Calculated properties

Compound & Space group & System & Functional & Remark & Theoretical band-gap energy [eV] & experimental value \\
\hline
AlBN$_2$ & Cm, #8 & biaxially strained by -0.5% in the (001) plane & HSE06@PBE & - & 4.2 & - \\
ZB GaAs & - & - & HSE06@PBE & - & 1.1 & band gap 1.42 eV (cubic, direct) \\
rock-salt SrSe & - & biaxially strained by -3% in the (001) plane & GW (G0W0@PBE) & - & 3.3 & unstrained SrSe (Fm-3m): band gap 3.81 eV (single crystal, optical spectra) \\
NbZrN2 & P4/nmm & on the lattice of HfZrN2 & DFT (PBE) & - & 0.0 & - \\
BN & P$\bar{6}$m2, #187 & - & HSE06@PBE & - & 5.7 & optical gap 6.04 eV (deep-UV cryogenic micro-photoluminescence of the exciton) \\
zinc-blende GaSb & F-43m & at 4 GPa & MS2 & - & 0.7 & GaSb (zincblende, F-43m) at ambient pressure: band gap 0.67 eV (300 K) \\
BeSO4 & I-4 & -2% biaxial strain in the (001) plane & mBJ & - & 10.2 & - \\
HfNb$_2$N$_3$ & I4/mmm, #139 & at the lattice parameters of HfZr$_2$N$_3$ & r2SCAN meta-GGA & - & 0.0 & - \\
wurtzite SiC & - & under 6 GPa pressure & GW (G0W0@PBE) & - & 3.1 & SiC (2H, P63mc) at ambient pressure: band gap 3.2 eV \\
La$_3$YAs$_4$ & Pm$\bar{3}$m, #221 & - & DFT-LDA & - & 0.0 & - \\
anti-La2O3-type Mg$_3$Sb$_2$ & - & - & DFT (PBEsol) & doubtful: the gap is so narrow that the bands may be crossed or inverted & 0.1 & band gap 0.82 eV (0 K) \\
CsHgF3 & Pm-3m & constrained to the CsCdF3 lattice & HSE06@PBE & - & 2.6 & - \\